formula	space group	case	experimental value	functional	remark	mean atomic volume [A^3/atom]
CuPtF6	P-1, No. 2	-	volume = 12.28 Å³/atom (diffraction)	DFT (r2SCAN)	-	12.1
ZrTaCSn	P3m1, No. 156	P3m1 ordered phase, 17% dissimilar pairs	-	DFT (r2SCAN)	-	16.8
Ni3Ge	P63/mmc, No. 194	-	-	hybrid DFT (HSE06)	-	11.0
BaCa3O4	Pm-3m	-	-	rigid-ion Morse (force field)	-	15.5
C10H7F2N3O	P-1, No. 2	P = 1.5 GPa	C10H7F2N3O (P-1) at ambient pressure: volume = 10.66 Å³/atom (294 K, diffraction)	HSE06+D3	-	9.3
WAsS5	C2/c, No. 15	-	-	DFT (r2SCAN)	-	22.6
ordered SnS1.5Se0.5	Pm, No. 6	-	-	DFT (LDA)	-	22.3
Pu4YCo3	I4/mcm, No. 140	-	-	BEEF-vdW	doubtful	21.6
CdB2O4	I4/m	-2.4% uniaxial strain along [001]	-	hybrid DFT (HSE06)	-	10.3
Ti3Cu4	I4/mmm	-	volume = 13.86 Å³/atom (diffraction)	PET-OMat-S (machine-learned potential)	-	14.0
Hg3BiI3	Pm, No. 6	-3% strain applied along the [010] axis	-	DFT (r2SCAN)	-	40.6
shandite-type Ni3In2Se2	-	-1% strain applied along the [1-100] axis	-	PET-OMAD-S (machine-learned potential)	-	16.5
CaPbSn2O6	Pmm2	-	-	PET-MAD-S 1.6 (machine-learned potential)	-	13.5
CoPt3Ni2Si3	Imm2, No. 44	+0.5% strain applied along the [001] axis	-	hybrid DFT (HSE06)	-	13.3
Mg3MnO4	Cmmm, No. 65	-	-	DFT-PBEsol	not the ground state	9.7
AuAgF6	P312, No. 149	-	-	DFT (LDA)	-	13.3
CdGePSb	Pc, No. 7	P1 ordered phase, 50% dissimilar pairs	-	DFT-PBEsol	-	26.4
NaZnPbSb	F-43m, No. 216	-	-	vdW-DF3-opt2	-	26.7
double perovskite Sr2AlTaO6	-	(110) in-plane biaxial strain of +1%	-	DFT (r2SCAN)	-	12.0
PdF3	R-3c	+2.4% biaxial strain in the (10-10) plane	unstrained PdF3 (R-3c): volume = 12.78 Å³/atom (diffraction)	DFT (r2SCAN)	-	13.3
TaW2SnS8	P3m1, No. 156	+1% strain applied along the [11-20] axis	-	rev-vdW-DF2	-	19.4
GdGa2	P6/mmm, No. 191	+2% strain applied along the [1-100] axis	unstrained GdGa2 (P6/mmm): volume = 21.30 Å³/atom (diffraction)	DFT-PBEsol	-	20.8
Hf2TaS5Te	P3m1, No. 156	-	-	vdW-DF3-opt1	-	21.9
Hg3Zn4Te7	R3m, No. 160	R3m ordered phase, 29% dissimilar pairs	-	DFT-PBEsol	-	30.7
Pb2CrWO6	Fm-3m, No. 225	-0.8% strain applied along the [110] axis	-	DFT (r2SCAN)	-	12.3
Mn2SbN	P-6m2, No. 187	-	-	SevenNet-0 (machine-learned potential)	not the ground state	14.3
brownmillerite Sr2In2O5	-	(100) in-plane biaxial strain of +1.6%	unstrained Sr2In2O5 (Ima2): volume = 15.46 Å³/atom (diffraction)	DFT (r2SCAN)	-	15.9
RhCuAl2	P4/mmm, No. 123	-	-	DFT (LDA)	-	12.7
Ti3Al	Pm-3n, No. 223	-	Ti3Al (P63/mmc): volume = 16.72 Å³/atom (300 K, diffraction)	PET-OMat-S (machine-learned potential)	-	16.8
Hf2PtNiSi4	Pm, No. 6	(001) in-plane biaxial strain of -0.75%	-	DFT (r2SCAN)	-	14.6
VSi4C4Sn	Cm, No. 8	-	-	SevenNet-0 (machine-learned potential)	-	12.1
CoPS3	C2/m	-	-	r²SCAN+rVV10	-	17.4